DFT results

Task: estimate the PET-MAD-S 1.6 (machine-learned potential) result for Mg5HgSTe2Se3 (space group Cm) (+2.4% biaxial strain in the (100) plane).
Answer: cell volume per atom 29.1 Å³/atom

Task: estimate the DFT (PBEsol) result for cubic perovskite CoLaO3.
Answer: cell volume per atom 10.8 Å³/atom
In the lab, it shows a volume of 11.15 Å³/atom (diffraction).

Task: estimate the DFT (PBE) result for moissanite-6H (SiC) (P63mc symmetry prior to optimization).
Answer: calculated energy band gap 2.02 eV
In experiments on it, the band gap is 3.0 eV (6H, 300 K).

Q: What does DFT (PBE) give for Cd2SeTe (space group P3m1) (-1.5% (0001) biaxial strain)?
A: The cell volume per atom is 32.1 Å³/atom.

Q: What does DFT (PBE) give for ReMo2ZrS8 (space group P3m1) (remark: doubtful)?
A: The DOS within ~0.4 eV of E_F is 0.282 states/eV per atom.

Q: What does DFT (PBE) give for Ga2Nb3Ti3 (space group Pmm2)?
A: The DOS within ~0.2 eV of E_F is 1.297 states/eV per atom.

Task: estimate the SevenNet-l3i5 (machine-learned potential) result for Na4Mn4PAs3 (space group P4mm) (-0.8% biaxial strain in the (100) plane).
Answer: elastic strain energy 0.338 meV/atom and ⟨σ_∥⟩ (tension positive) -0.389 GPa

Task: estimate the DFT-LDA result for CaBaF2Cl2 (space group R-3m) (P = 4 GPa).
Answer: calculated minimum direct energy gap 3.046 eV

Task: estimate the DFT (PBE) result for Co7Ru (space group Amm2) (+2% strain along [010], no Poisson relaxation).
Answer: DOS within ~0.2 eV of E_F 1.089 states/eV per atom, spin polarization near the Fermi level -41.80 %, maximum atom-resolved spin moment 1.685 μB and longitudinal stress in uniaxial tension (+) or compression (−) 7.082 GPa

Task: estimate the MACE-MPA-0 (machine-learned potential) result for TaWCo4 (space group F-43m) (remark: without LO-TO splitting).
Answer: ω_max(Γ) 344 cm-1

Task: estimate the GFN1-xTB (tight binding) result for AgCu3Br4 (space group P-43m).
Answer: calculated minimum direct energy gap 2.099 eV

Q: What does rev-vdW-DF2 give for Mo4S3Se4Te (space group Pm)?
A: The formation energy per atom is -0.75 eV atom⁻¹.

Q: What does DFT (r2SCAN) give for Pd2Pt2GeSi3 (space group Pm) (under +4.5% shear between [100] and [010])?
A: The average nearest-neighbor distance is 2.434 Å, the minimum first-shell coordination distance d_min of Pd is 2.430 Å and the longest Pd bond length in the first coordination shell is 3.003 Å.

Q: What does PET-OMat-S+D3(BJ) (machine-learned potential) give for AlGa7P2As6 (space group R3)?
A: The K_0 is 69 GPa.

Task: estimate the DFT-LDA result for Ga2In6Se5S3 (space group Pm) (-2.4% (001) biaxial strain).
Answer: effective mass of electrons 0.12 m_e

Task: estimate the WC result for Mo7NbN8 (space group P3m1).
Answer: cell volume per atom 10.1 Å³/atom